Calculated properties

hybrid DFT (HSE06) predicts that matlockite lead fluorochloride has a theoretical direct gap E_g^dir of 4.62 eV. As measured, it has an optical gap of 4.59 eV (single crystal, transmission edge). DFT (r2SCAN) predicts that rhombohedral calcium uranate has an electronic part of the relative permittivity at the r²SCAN level of 5.63. r2SCAN+D4 predicts that GeAsS in C2/m has a crystal density of 4.10 g/cm^3 and a formation energy with respect to competing phases of 59 meV atom⁻¹. PBE0 predicts that RbHTeO3 in P1 has a theoretical direct gap E_g^dir of 5.73 eV and a crystal density of 3.72 g/cm^3. r2SCAN+D4 gives α-titanium nitride bromide a cell volume per atom of 18.4 Å^3/atom. In the lab, TiNBr (Pmmn) shows a volume of 18.26 Å³/atom (diffraction). r2SCAN+rVV10 predicts that AgTe in Pnma has a theoretical Kane parameter E_p for the transition across the lowest direct bandgap of 0.63 eV. r2SCAN, an upper bound predicts that VTaO₅ in Pnma has a ferroelectric double-well depth of 0.0 meV atom⁻¹ and a ferroelectric switching barrier of 0.0 meV atom⁻¹. PBEsol, at 300 K with vibrations gives SnNi₂Sc₂ in P4/mbm a PBEsol volume at 300 K including vibrational effects of 16.65 Å^3/atom. In experiments on it, the volume is 17.00 Å³/atom (diffraction). DFT (PBEsol) gives ScCu2Si2 in I4/mmm a room-temperature resistivity of 9.7 μΩ cm. DFT (r2SCAN) predicts that RhTe₂ (rhodium ditelluride) in Fm3̄m has a cell volume per atom of 23.9 Å^3/atom. In experiments on RhTe2 (Pa-3), the volume is 22.27 Å³/atom (diffraction). phonons alone in r2SCAN, at 300 K gives BiAuBaLiP in P4/nmm an electronic mean free path ℓ at T = 300 K calculated with r²SCAN of 7.9 nm. DFT (PBEsol) gives Th₂CO in R3̄m a fully quasi-harmonic average linear thermal expansivity at 300 K using the PBEsol functional of 7.3 ppm/°C, a proportion of the expansion from γ > 0 modes offset by γ < 0 modes at 300 K in PBEsol of 0.0 % and a (∂P/∂T)_V (300–1000 K, PBEsol) of 3.85 MPa/K. DFT (r2SCAN) predicts that IrLaSe in P4/nmm has a formation energy from the elements of -1.11 eV atom⁻¹. DFT (r2SCAN) predicts that Pd₅BaP₃ in Cmcm has a cell volume per atom of 17.5 Å^3/atom. hybrid DFT (HSE06) gives Li2Sn2S3 in R-3m a theoretical band gap of 0.99 eV. DFT (r2SCAN) predicts that BeHSCl in Cc has a net magnetic moment μ of 0.00 Bohr magnetons per atom. HSE06+D3 gives SrLiAs in Pnma a theoretical band gap of 1.58 eV. DFT (r2SCAN) gives AgTaF₆ (silver hexafluorotantalate) in R3̄ a theoretical band gap of 3.87 eV. DFT (r2SCAN) gives Sc4MgCo6Ge6 in Im-3m a formation energy from the elements of -0.49 eV atom⁻¹. r2SCAN, from the Fermi surface gives TaNb4Te4 in P-1 an average plasma frequency of 1.57 eV. DFT (PBEsol) gives TlCu₂Sr₂ in R3̄m (wavelength: 555, thickness: 10) a smallest eigenvalue of the plasma frequency tensor of 4.32 eV, an E_p,mid/E_p,max of the three principal plasma energies of 0.99, a reflectance at 555 nm of 64 %, a quasi-static Q_LSPR (−ε_1/ε_2) at 555 nm of 1.07, a L* value of 84 and an a* (+ red, − green) of 1. DFT (r2SCAN) predicts that Li₂Ge₂Te₃ in Cm has a formation energy from the elements of -0.46 eV atom⁻¹. DFT (r2SCAN) gives NaAlO2 in Pna21 a theoretical direct gap E_g^dir of 4.68 eV. derived from perturbation theory for the dielectric response (r2SCAN) predicts that TlRbSb₂Te₄ in P2/m has a highest principal index of refraction of 4.37 and an average transverse effective charge of antimony of 6.07 e. DFT (r2SCAN) gives Al₂Mg₂Sr in I4/mmm a crystal density of 2.45 g/cm^3, a formation energy with respect to competing phases of 30 meV atom⁻¹, an atomization energy per atom of 2.63 eV atom⁻¹ and a density of states at the Fermi energy of 0.51 per eV per atom. r2SCAN+rVV10 gives Ti3P in I-4 a net magnetic moment μ of 0.00 Bohr magnetons per atom. r2SCAN+rVV10 predicts that Nb₂TaTe₂ in I4/mmm has a formation energy from the elements of -0.39 eV atom⁻¹. rev-vdW-DF2 gives Ga₂CdI₈ in P3̄ a cell volume per atom of 42.9 Å^3/atom. TASK gives ZnAu2Cl4 in I-4 a theoretical band gap of 1.91 eV. r2SCAN+rVV10 predicts that YNiRh2Si2 in Imma has an α_sol (flat surface) of 48 %, a quasi-static Q_LSPR (−ε_1/ε_2) at 633 nm of 0.03 and a reflectance at 633 nm of 54 %. DFT (r2SCAN) gives MoH₂ (molybdenum dihydride) in P6₃mc a cell volume per atom of 7.0 Å^3/atom. hybrid DFT (HSE06) predicts that Zr(HPO3)2 in P-3m1 has a theoretical direct gap E_g^dir of 6.08 eV.